DFT results

| compound | space group | case | functional | result | measured |
|---|---|---|---|---|---|
| Mo3VS2Te6 | Pmm2 | +3% biaxial strain in the (010) plane | DFT-r2SCAN | mean density of states in a window of roughly ±0.4 eV centred on E_F 0.354 states/eV per atom | - |
| W2NbReS8 | P3m1 | - | DFT-PBEsol | mean density of states in a window of roughly ±0.4 eV centred on E_F 0.370 states/eV per atom; spin polarisation near the Fermi level 7.53 %; maximum site-projected spin moment 0.299 μ_B | - |
| Zr3NbMo2N6 | Cm | - | DFT-PBEsol | mean density of states in a window of roughly ±0.4 eV centred on E_F 0.319 states/eV per atom | - |
| Sr4Fe4O11 | Cmmm | -1% uniaxial strain along [001] | DFT-r2SCAN | mean density of states in a window of roughly ±0.4 eV centred on E_F 0.193 states/eV per atom; spin polarisation near the Fermi level -37.97 %; maximum site-projected spin moment 3.826 μ_B; E(ε) − E(0) 1.073 meV/atom; uniaxial stress (tension positive) -2.638 GPa | unstrained Sr4Fe4O11 (orthorhombic oxygen-vacancy-ordered perovskite, Cmmm): ordered moment 3.55 μB (powder, for Fe, neutron diffraction) |